With LDA, we obtain for NaKAuP (Ama2) a calculated E_g (direct) of 0.895 eV.

With HSE06, we obtain for Ba2SrSO6 (Fm-3m) a calculated E_g (direct) of 5.409 eV.

With OFR2, we obtain for CaO2 (Cmcm) a calculated E_g (direct) of 2.869 eV.

Calculations on In3Al2As5 (R3m) (pressure: 4 GPa) with HSE06 yield a calculated E_g (direct) of 1.334 eV.

With WC, we obtain for LaCuSnS3 (P2_1/m) (biaxial ε_∥ = +2%, (001) plane) a calculated E_g (direct) of 1.570 eV.

With r2SCAN0, we obtain for PbSiS2Se2 (C2) a calculated E_g (direct) of 2.239 eV.

Calculations on InAl3Sb4 (P3m1) (biaxial ε_∥ = +1%, (11-20) plane) with PBEsol yield a calculated E_g (direct) of 0.539 eV.

Calculations on Hg2Zn4S5Se (R3m) with SCAN0 yield a calculated E_g (direct) of 2.380 eV.

Calculations on K4GaBr5 (I4) (biaxial ε_∥ = +3%, (001) plane) with r2SCAN yield a calculated E_g (direct) of 3.990 eV.

Calculations on Cu2CdSnSSe3 (Cm) (+2% uniaxial strain along [010]) with HISS yield a calculated E_g (direct) of 1.293 eV, an E_strained − E_unstrained of 2.145 meV per atom and a σ (uniaxial, tension positive) of 1.462 GPa.

Calculations on GeO2 (Ama2) with PBEsol yield a calculated E_g (direct) of 3.797 eV. Experimentally, GeO2 (rutile, P42/mnm) has a band gap of 4.68 eV (10 K, optical absorption).

With HSE06, we obtain for spinel ZnGa2O4 (Fd-3m) (uniaxial strain ∥ [110]: +3%, transverse dimensions constant) a calculated E_g (direct) of 4.227 eV, an E_strained − E_unstrained of 9.281 meV per atom and a σ (uniaxial, tension positive) of 9.338 GPa.

Calculations on Cs2SnBrCl3I2 (Fmm2) (biaxially strained by +3% in the (100) plane, cell otherwise fixed) with HSE06 yield a calculated E_g (direct) of 2.023 eV.

Calculations on NaSbO2 (C2/c) with PBEsol (remark: doubtful: it relaxed to a cell whose proportions differ from the given one's by over 8%) yield a calculated E_g (direct) of 1.265 eV.

With r2SCAN+rVV10, we obtain for KTlBa2Br6 (R3) (at the lattice parameters of KTlPb2Br6) a calculated E_g (direct) of 4.194 eV.

With HSE06, we obtain for Tl2Ga2AlAs5 (I-4m2) a calculated E_g (direct) of 0.217 eV.

Calculations on CsKS2 (Imm2) with r2SCAN yield a calculated E_g (direct) of 2.254 eV.

Calculations on TiO2 (I-4) (at the lattice parameters of GeO2) with GW (G0W0 from r2SCAN) yield a calculated E_g (direct) of 6.472 eV. Experiment gives unstrained TiO2 (anatase, I41/amd) a smallest direct gap of 3.98 eV (experiment quoted from earlier work).

With HSE06, we obtain for Sc2Al3N5 (Imm2) a calculated E_g (direct) of 3.888 eV.

Calculations on SrPbTi2O6 (Pmm2) with PBEsol (remark: doubtful: two programs disagree under PBEsol) yield a calculated E_g (direct) of 2.218 eV.

With HSE06, we obtain for Pb2SnZnSe4 (Pm) (at the lattice parameters of Pb2SnZnS4) a calculated E_g (direct) of 1.641 eV.

Calculations on Sn3S4Se2 (C2/m) with HSE06+D3(BJ) yield a calculated E_g (direct) of 1.837 eV.

With r2SCAN+D3(BJ), we obtain for NaAg2ScCl6 (R-3) a calculated E_g (direct) of 3.427 eV.

With B3LYP, we obtain for InAlPSb (P3m1) a calculated E_g (direct) of 1.062 eV.